DFT (PBEsol) run on VTaBe2C2 (space group No. 187), +1.5% (10-10) biaxial strain finished: mean atomic volume = 8.7 A^3/atom
DFT (r2SCAN) run on Sc2YN3 (space group No. 164), uniaxial [0001] strain of +1% finished: mean atomic volume = 12.5 A^3/atom
SevenNet-l3i5 (machine-learned potential) run on Al2Zr5C3 (space group No. 166), -4.5% (0001) biaxial strain finished: mean atomic volume = 15.8 A^3/atom
DFT (PBE) run on inverse perovskite PbCa3O, at 1 gigapascals finished: mean atomic volume = 22.8 A^3/atom; vs measured: PbCa3O (Pm-3m) at ambient pressure: volume 22.77 Å³/atom (diffraction)
PET-MAD-S 1.6 (machine-learned potential) run on ordered Ga0.5Al0.5N (space group No. 166), -2% (0001) biaxial strain finished: mean atomic volume = 8.5 A^3/atom
PBE+D3(BJ) run on SbVS4 (space group No. 187), alternating spin-up and spin-down (10-10) planes finished: mean atomic volume = 18.9 A^3/atom
MS2 run on Os3Si (space group No. 225) finished: mean atomic volume = 13.6 A^3/atom
GFN1-xTB (tight binding) run on ordered GaP0.5As0.5 (space group No. 35), uniaxial [100] strain of -1% finished: mean atomic volume = 23.1 A^3/atom
DFT (PBEsol) run on AlGaInP3 (space group No. 156) finished: mean atomic volume = 22.1 A^3/atom
GFN1-xTB (tight binding) run on NbSSe (space group No. 164), P-3m1 atomic arrangement with 10% mixed pairs finished: mean atomic volume = 17.0 A^3/atom
DFT (r2SCAN) run on CoTe2 (space group Pa-3) finished: mean atomic volume = 20.6 A^3/atom; vs measured: CoTe2 (Pnnm): volume 21.60 Å³/atom (diffraction)
SevenNet-0 (machine-learned potential) run on TiZrPb2O6 (space group No. 38), +1.5% (001) biaxial strain finished: mean atomic volume = 14.4 A^3/atom